HfAl₂F₈ [#12] / MGGAC (remark: doubtful) / electron effective mass m* 9.12 m₀
sodium antimony disulfide (NaSbS₂) [#12], -1.5% biaxial strain in the (001) plane / GGA-PBEsol / volume per atom 21.9 Å3/atom [experiment: unstrained NaSbS2 (P-1): volume = 23.95 Å³/atom (diffraction)]
Bi₂Sb₄Se₉ [#2] / rev-vdW-DF2 / volume per atom 27.8 Å3/atom
FeIr2Ga3 [P4/mmm] / GGA-PBEsol (remark: without LO-TO splitting) / highest Γ-point phonon frequency 270 cm^-1
MgCdGe [#216], +2.25% uniaxial strain along [111] / HSE / volume per atom 22.5 Å3/atom
montroydite (HgO) [Pnma] / r²SCAN+D3(BJ) / volume per atom 16.2 Å3/atom [experiment: volume = 16.07 Å³/atom (diffraction)]
Pb₂CGe [#160], +1.5% uniaxial strain along [0001] / r²SCAN / D(E) averaged from about 0.2 eV below to about 0.2 eV above E_F 0.243 states/eV per atom / mean Fermi speed 5.861 10⁵ m/s / energy relative to the unstrained structure 1.649 meV atom⁻¹ / uniaxial stress σ (positive in tension) 1.290 GPa
C14 TiCr₂, -1.5% biaxial strain in the (10-10) plane / r²SCAN / theoretical bandgap energy 0.00 eV
P₃Cl₁₄Br [#87] / AM05 (remark: doubtful) / hole effective mass (harmonic mean over directions) 3.849 m₀
ordered In₀.₄Ga₀.₂Al₀.₄N [#119] / mBEEF / theoretical minimum direct band gap 1.379 eV
Pd₂MnGa [#225], at 20 GPa / WC (remark: doubtful: the average over energy may be far from the value at the Fermi level itself, and can even change the other way) / D(E) averaged from about 0.2 eV below to about 0.2 eV above E_F 0.443 states/eV per atom / spin polarization ratio near the Fermi energy -19.99 %
Zr₃Se₂Te₄ [#164], -2.25% biaxial strain in the (0001) plane / HSE06+D3(BJ) / D(E) averaged from about 0.2 eV below to about 0.2 eV above E_F 0.229 states/eV per atom / average of the two in-plane principal stresses (tension taken as positive) -2.290 GPa
YCo2Ge2 [I4/mmm] / r²SCAN / D(E) averaged from about 0.2 eV below to about 0.2 eV above E_F 0.516 states/eV per atom
Cu₂CaGeS₂Se₂ [#5] / HSE / volume per atom 22.4 Å3/atom
Ba₂HfSTe₂Se [#71] / HSE (remark: doubtful: it includes the strain energy of another functional's geometry) / ΔE_f -1.88 eV per atom
Sr₃Hg₂P₄ [#12], on the lattice of Sr3Zn2P4 / PET-MAD-S 1.6 (machine-learned potential) / shear modulus (VRH average) 36.55 GPa / Young's modulus (Voigt–Reuss–Hill average) 93.52 GPa / Poisson's ratio ν_H in the Hill approximation 0.279 / longitudinal sound velocity v_l (polycrystalline) 4.329 km/s / S-wave velocity of the polycrystalline material 2.396 km/s / Debye characteristic temperature from elastic data 280.1 K
lead manganese tungstate (Pb₂MnWO₆) [#225] / TASK / largest atomic spin magnetic moment 4.573 Bohr magnetons
Cs₂NiH₄ [#139] / SevenNet-0 (machine-learned potential) / ΔE_f -0.07 eV per atom
Hf₂AlC MAX phase [#194] / HSE / second-order elastic constant C33 275.7 GPa / second-order elastic constant C44 112.1 GPa / Poisson's ratio ν_H in the Hill approximation 0.179 / longitudinal sound velocity v_l (polycrystalline) 5.516 km/s / S-wave velocity of the polycrystalline material 3.448 km/s / Debye characteristic temperature from elastic data 443.1 K
Y₅ScIr₃Pd₃ [#44] / MACE-MPA-0 (machine-learned potential) / bulk modulus 113 GPa
LaNi2Ge [Cmcm], +0.8% biaxial strain in the (001) plane / CHGNet 0.3.0 (machine-learned potential) / energy relative to the unstrained structure 0.525 meV atom⁻¹ / average of the two in-plane principal stresses (tension taken as positive) 0.580 GPa
Ag2ZnGa2S5 [Cm], -1.5% biaxial strain in the (001) plane / GGA-PBEsol / electron effective mass m* 0.14 m₀
Fe4GaAlN2 [P-6m2] / PET-OMat-S (machine-learned potential) / second-order elastic constant C44 70.28 GPa / Poisson's ratio ν_H in the Hill approximation 0.323 / longitudinal sound velocity v_l (polycrystalline) 5.758 km/s / S-wave velocity of the polycrystalline material 2.945 km/s / Debye characteristic temperature from elastic data 447.0 K
Ca₂MgRh₂ [#71] / HSE / D(E) averaged from about 0.2 eV below to about 0.2 eV above E_F 0.288 states/eV per atom / shear modulus (VRH average) 29.42 GPa / Young's modulus (Voigt–Reuss–Hill average) 77.00 GPa / Poisson's ratio ν_H in the Hill approximation 0.309 / longitudinal sound velocity v_l (polycrystalline) 4.689 km/s / S-wave velocity of the polycrystalline material 2.467 km/s
VRe₈ [#139] / HSE03 / D(E) averaged from about 0.2 eV below to about 0.2 eV above E_F 0.738 states/eV per atom
RuCu₂Al₃ [#164] / r²SCAN / crystal density 6.567 g/cm3 / nearest-neighbor distance averaged over all atoms 2.534 angstrom / unit-cell parameter a 4.163 angstrom / lattice parameter c 5.207 angstrom / average Cu-site bond length (8 nearest neighbors) 2.566 angstrom
antimony trisulfide (Sb₂S₃) [#11] / r²SCANh / optical transition energy (median) 3.555 eV
C₂₆H₂₆Br₂N₂S₃ [#2] / LDA (remark: doubtful) / hole effective mass (harmonic mean over directions) 8.422 m₀
BaCaBiBr [#166], -4.5% uniaxial strain along [1-100] / rSCAN / theoretical bandgap energy 1.95 eV
RbGeTe₂ [#140] / r²SCAN / D(E) averaged from about 0.2 eV below to about 0.2 eV above E_F 0.290 states/eV per atom
Y₃ScO₆ [#148], +2.25% biaxial strain in the (10-10) plane / AM05 / theoretical bandgap energy 4.44 eV
Cs₂NaVI₆ [#164] / MACE-MPA-0 (machine-learned potential) / volume per atom 45.2 Å3/atom